crystal	space group	case	measured	functional	remark	result
Cd6S5Se	C2/m	-	-	DFT-HSE06	-	computed smallest valence-to-conduction band gap at the same k-point 0.941 eV
PtIr₂Cu₃	#187	(0001) in-plane biaxial strain of +2.25%	-	DFT-r2SCAN	without LO-TO splitting	highest Γ-point phonon frequency 238 cm-1
VCrNbC₃	#5	-	-	DFT-HSE06	-	computed band gap 0.00 eV
La2AgAu	R3m	-	-	DFT-HSE06	-	computed band gap 0.00 eV
Cd₃HgZn₂Se₆	#156	-	-	DFT-PBEsol	-	computed band gap 0.18 eV
Co2PtNi2	C2/m	-	-	SevenNet-0 (machine-learned potential)	without LO-TO splitting	highest Γ-point phonon frequency 230 cm-1
Ni2AuIn	P4/mmm	-	-	SevenNet-l3i5 (machine-learned potential)	-	volume per atom 15.1 Å³/atom
TiNi₂	#227	-	-	HISS+SOC	-	DOS near E_F (about ±0.2 eV) 0.394 states/eV per atom; VRH shear modulus G 77.11 GPa; Young's modulus E in the Hill approximation 206.5 GPa; single-crystal elastic constant C11 340.6 GPa; single-crystal elastic constant C12 150.1 GPa; single-crystal elastic constant C44 66.92 GPa
In₄GaPAs₄	#44	-	-	r2SCAN+SOC	-	heat of formation -0.39 eV/atom
β-lead(IV) oxide	#136	(100) in-plane biaxial strain of -2.4%	unstrained PbO2 (P42/mnm): highest zone-centre phonon 653 cm⁻¹ (Raman)	DFT-r2SCAN	without LO-TO splitting	highest Γ-point phonon frequency 645 cm-1
Ca₂Cd₂SiGe	#74	-	-	AM05	doubtful	DOS near E_F (about ±0.4 eV) 0.259 states/eV per atom
Na2SrPbBr6	R3	on the lattice of Na2SrPbCl6	-	TASK	-	computed band gap 5.21 eV